DFT results

| Crystal | Space group | System | Method | Remark | Result | measured |
|---|---|---|---|---|---|---|
| SrIn2Al2 | Imm2 | - | PBE+D3 | doubtful: it includes the strain energy of another functional's geometry | ΔH_f -0.26 eV per atom | - |
| Ga3B3N5As | Cm | +2.4% strain along the [100] axis, no transverse cell relaxation | DFT-PBEsol | - | average nearest-neighbor distance ⟨d_NN⟩ 1.648 Å; shortest N–neighbor distance in the first coordination shell 1.380 Å; longest N–X distance (X = first-shell neighbor) 1.857 Å | - |
| TiZrS4 | P3m1 | +1.5% uniaxial strain along [11-20], other dimensions held | DFT-HSE06 | - | calculated band gap E_g 1.00 eV | - |
| MgCd2Zn2S5 | C2/m | - | DFT-PBE | - | ⟨d_NN⟩ (S site, 6-fold coordination) 2.655 Å | - |
| Ru6Ir | P-3m1 | - | SevenNet-0 (machine-learned potential) | - | K_0 294 GPa | - |
| ordered In0.25Sc0.75N | Pmm2 | (001)-plane biaxial strain: +2% | DFT-PBE | - | hole eff. mass (directional harmonic avg.) 0.394 m₀; E(ε) − E(0) 6.593 meV atom⁻¹; average in-plane stress (tensile positive) 3.702 GPa | - |
| NbSTe | P-3m1 | - | optB88-vdW | - | mean atomic volume 23.9 Å^3/atom | - |
| A-site-ordered perovskite BaLaCo2O6 | - | under +3% shear between [001] and [110] | PET-OMat-S (machine-learned potential) | - | E(ε) − E(0) 3.160 meV atom⁻¹; tangential stress 2.758 GPa | - |
| SnGe2O6 | C2 | on the lattice of SnSi2O6 | HSE06@PBE | - | calculated band gap E_g 4.34 eV | - |
| Cd2C | Fm-3m | - | DFT-PBEsol | - | frequency of the lowest Γ-point optical mode (negative values denote imaginary frequencies) 143.3 1/cm | - |
| K2ZrWS6 | P4/mmm | - | DFT-PBEsol | - | ρ 3.969 g/cm^3; average nearest-neighbor distance ⟨d_NN⟩ 2.591 Å; lattice parameter a 4.855 Å; c lattice constant 9.686 Å; average S-site bond length (first coordination sphere) 2.404 Å | - |
| NaAl2As2 | R-3m | with the lattice vectors of NaSn2As2 | rev-vdW-DF2 | - | average nearest-neighbor distance ⟨d_NN⟩ 2.663 Å; ⟨d_NN⟩ (Al site, 3-fold coordination) 2.502 Å | - |
| HfTiO4 | I41md | +0.75% biaxial strain in the (001) plane | DFT-PBE | - | mean atomic volume 11.8 Å^3/atom | - |
| SrCaZr2O6 | Imm2 | P = 5 GPa | DFT (LDA) | without LO-TO splitting | highest-frequency Γ mode without LO–TO splitting 826 1/cm | - |
| ZrO2 | P42/nmc | +2.4% uniaxial strain along [110] | DFT-PBEsol | - | mean atomic volume 11.3 Å^3/atom | unstrained ZrO2 (P42/nmc): volume = 11.13 Å³/atom (diffraction) |
| Pb3ZrTi2O9 | Pmm2 | (010) biaxial strain, ε_∥ = +3%, ε_⊥ = 0 | vdW-DF-C09 | - | hole eff. mass (directional harmonic avg.) 0.530 m₀; E(ε) − E(0) 18.02 meV atom⁻¹; average in-plane stress (tensile positive) 6.602 GPa | - |